Calculated properties

When Cu1 In1 O1 in C2/c, No. 15 (4 GPa) is calculated with DFT-r2SCAN, the lattice parameter a is 6.832 Å, the lattice constant b is 5.996 Å, the c lattice constant is 10.33 Å, the crystal density is 6.412 g/cc, the nearest-neighbor distance averaged over all atoms is 1.983 Å and the shortest In nearest-neighbour distance is 2.279 Å.

When a sheet of GeSe is calculated with DFT (LDA) (remark: without LO-TO splitting), the top zone-centre optical mode is 237 cm⁻¹.

We ran optB88-vdW on L12 Ag3Au (remark: doubtful) and found that its mean magnitude of the group velocity on the Fermi surface is 10.36 10⁵ m/s.

We ran rSCAN on Na2 O3 Ta1 in C2/m, No. 12 and found that its direction-averaged hole mass m_h (harmonic mean) is 1.831 mₑ.

When O6 Re1 W1 in P4/mmm, No. 123 is calculated with DFT-PBEsol, the cell volume per atom is 14 Å³ per atom.

When bcc iron in Im-3m, No. 229 is calculated with CHGNet 0.3.0 (machine-learned potential), the cell volume per atom is 12 Å³ per atom. When it is measured, the volume is 11.84 Å³/atom (diffraction).

When Si6 Ta1 Ti1 W1 in P2, No. 3 is calculated with WC, the DOS within ~0.2 eV of E_F is 0.340 states/eV per atom.

When Mo1 P4 Ta2 W1 in Pm, No. 6 is calculated with DFT-r2SCAN, the DOS within ~0.2 eV of E_F is 0.447 states/eV per atom.